Simulation summary

Hf2Zn (I4/mmm) was studied in DFT-r2SCAN, where its formation energy from the elements equals -0.20 eV/atom.

Within DFT-PBE, Mg3Zn3S4Se2 (R3) (superlattice period 1 + 1) (remark: doubtful: it includes the strain energy of another functional's geometry) is found to have a formation energy from the elements of -1.04 eV/atom.

A sheet of ScSbTe3 (2L, parallel, top-layer Te over bottom-layer Sb) was studied in PBE+D3(BJ), where its bilayer binding energy equals 0.389 J/m2.

Within HSE06@PBE, Y2AlGaN4 (P3m1) (superlattice period 2 + 2) is found to have a calculated E_gap of 2.20 eV.

Within PBE+D3(BJ), a sheet of ZrSSe (bilayer, one layer rotated by 180°, S directly above S) is found to have a calculated E_gap of 0.55 eV.

CoPtCu (Imm2) was studied in LDA (VWN), where its spin polarization near E_F equals -62.19 % and its largest on-site spin moment equals 1.749 μ_B.

PbSnSeTe (R3m) was studied in MACE-MPA-0 (machine-learned potential), where its atomic volume equals 31.7 Å^3/atom.

Within DFT-PBE, SiGeN2O (Cm) (superlattice period 2 + 2) is found to have a D_calc of 3.658 g/cm^3, a mean nearest-neighbor separation of 1.742 Å, an a-axis lattice constant of 5.673 Å, a cell parameter along the b axis of 9.180 Å, a lattice parameter c of 10.09 Å and an angle between the a and c axes of the conventional cell of 90.09 deg.

α-Ti (P63/mmc) was studied in RPBE, where its calculated E_gap equals 0.00 eV. Measurements on it find a band gap of 0 eV (a metal, no gap).

FeZnSb2 (P-3m1) was studied in DFT-PBEsol, where its total magnetic moment per atom equals 0.25 μB/atom.

A sheet of CoBr2 (cobalt dibromide) (2L, parallel, top-layer Br over bottom-layer Co) was studied in HSEsol (remark: doubtful: the run may have ended in a false, metastable or unconverged electronic or spin state), where its calculated E_gap equals 3.21 eV.

SrMgZnN2 (P2/c) (superlattice period 2 + 2) was studied in WC, where its calculated E_gap equals 1.02 eV.

ZnCdC2O6 (R-3) (superlattice period 1 + 1) was studied in HSE06@PBE, where its calculated E_gap equals 5.28 eV.

Within DFT-PBE, RbSnBr3 (rubidium tin tribromide) (Pm-3m) is found to have a m_e* of 0.12 m0.

Within DFT-PBE, CoB (cobalt monoboride) (Cmcm) is found to have an a-axis lattice constant of 2.861 Å, a cell parameter along the b axis of 7.191 Å, a lattice parameter c of 3.036 Å, a D_calc of 7.419 g/cm^3, a mean nearest-neighbor separation of 1.959 Å and a mean Co–neighbor distance (7 nearest neighbors) of 2.115 Å. As measured, CoB (Pnma) has a density of 7.25 g/cm³ (291 K).

Within AM05, NaAuO (Cmme) (remark: doubtful) is found to have a hole conductivity effective mass (directional harmonic mean) of 1.574 m0.

Within DFT-PBE, a sheet of NbSe2 (niobium(IV) selenide) is found to have an electronic DOS in a window of about ±0.2 eV centered on the Fermi energy of 0.882 states/eV per atom.

chalcopyrite silver aluminum diselenide was studied in DFT (LDA), where its calculated E_gap equals 0.91 eV. Experiment gives it a band gap of 2.55 eV (chalcopyrite).

TaInSeS (Pmm2) (superlattice period 1 + 1) was studied in AM05, where its electronic DOS in a window of about ±0.4 eV centered on the Fermi energy equals 0.369 states/eV per atom.

CsSnICl2 (P4/mmm) was studied in PET-MAD-S 1.6 (machine-learned potential), where its bulk modulus equals 21 GPa.

Within PET-OMat-S (machine-learned potential), Al2MnNi (P4/mmm) is found to have a formation energy from the elements of -0.48 eV/atom.

SrPtAl (P-6m2) was studied in PET-OMat-S (machine-learned potential), where its formation energy from the elements equals -0.80 eV/atom.

ordered Mg0.5Zn0.5S (P3m1) was studied in DFT (LDA), where its formation energy from the elements equals -1.16 eV/atom.

Within DFT-PBEsol, IrPtNi2GeSi3 (Pm) (superlattice period 1 + 1) is found to have a mean Pt–neighbor distance (10 nearest neighbors) of 2.622 Å and a mean Ir–neighbor distance (10 nearest neighbors) of 2.610 Å.